Computed values

[vdW-DF3-opt2] diopside (CaMgSi2O6) (C2/c): V/N = 11.0 A^3/atom; vs experiment: volume 10.96 Å³/atom (297 K, diffraction)
[r²SCAN+D4] SbF3 (Ama2): calculated energy gap = 5.07 eV; vs experiment: optical gap 4.3 eV (UV-vis-NIR absorption edge)
[r²SCAN+rVV10] MnP-type NiSi (Pnma): polycrystalline shear modulus G = 93.3 GPa, E_iso = 240 GPa, isotropic Poisson's ratio = 0.284, stiffness matrix element C11 = 304 GPa, stiffness matrix element C12 = 180 GPa, stiffness matrix element C13 = 98.7 GPa; vs experiment: NiSi (Pnma): Young's modulus 132 GPa (average for polycrystalline thin film)
[r²SCAN0] α-MoO3 (Pnma), on the r2SCAN+rVV10 structure: calculated lowest direct bandgap = 5.25 eV; vs experiment: MoO3 (orthorhombic alpha-MoO3, Pnma): smallest direct gap 3.2 eV (nanostructure, diffuse reflectance spectroscopy)
[B3LYP] Nd2Ti2O7 (neodymium titanium oxide) (P21): length of lattice vector a = 7.678 Å, cell length b = 5.544 Å, c = 13.333 Å, crystallographic angle β = 98.38 degrees; vs experiment: a = 7.675, b = 5.466, c = 13.005 Å (monoclinic layered perovskite, ceramic, X-ray diffraction, on the paper's own axes)
[r²SCAN0] Ba2GdNbO6 (barium gadolinium niobium oxide) (I4/m): formation enthalpy = -3.37 eV atom⁻¹
[r²SCAN+D3] NbMn2 (P63/mmc): length of lattice vector a = 4.992 Å, c = 7.999 Å; vs experiment: a = 4.88, c = 7.98 Å (C14)
[PBEsol] Mg3B2O6 (Pnnm): calculated energy gap = 5.27 eV
[optB86b-vdW] CdO (Fm-3m) (remark: the same as its TO mode, since it is a metal in this method): νLO(Γ) = 254 cm⁻¹; vs experiment: zone-centre LO phonon 65.5 meV
[QSGW] BaHgSe2 (barium mercury selenide) (Pmc21), structure relaxed with r2SCAN+rVV10: calculated lowest direct bandgap = 2.20 eV; vs experiment: band gap 1.56 eV (optical diffuse reflectance spectroscopy)
[LDA] AlSrLiF6 (LiSAF): polycrystalline shear modulus G = 33.2 GPa, E_iso = 86.5 GPa, isotropic Poisson's ratio = 0.302, stiffness matrix element C11 = 113 GPa, stiffness matrix element C12 = 47.3 GPa, stiffness matrix element C13 = 55.6 GPa; vs experiment: Young's modulus 109 GPa (trigonal, 300 K)
[RPBE] rock salt AgCl: stiffness matrix element C33 = 31.8 GPa, stiffness matrix element C44 = 7.2 GPa, stiffness matrix element C66 = 7.2 GPa; vs experiment: C44 6.16 GPa (rock-salt, single crystal, 300 K)
[r²SCAN0] CsVO3 (cesium vanadium oxide) (Pbcm), r²SCAN-relaxed geometry: calculated energy gap = 5.75 eV; vs experiment: optical gap 3.4 eV (absorption edge, approximate)
[r2SCAN] K2S (potassium sulfide) (Fm-3m): atomization energy per atom = 2.82 eV atom⁻¹; vs experiment: cohesive energy 2.89 eV per atom (heats of formation)
[LDA] C15 Co2Zr: formation enthalpy = -0.41 eV atom⁻¹; vs experiment: formation enthalpy -107 kJ/mol (298 K, direct synthesis calorimetry)
[r2SCAN] o-SiP: V/N = 21.8 A^3/atom; vs experiment: volume 20.64 Å³/atom (293 K, diffraction)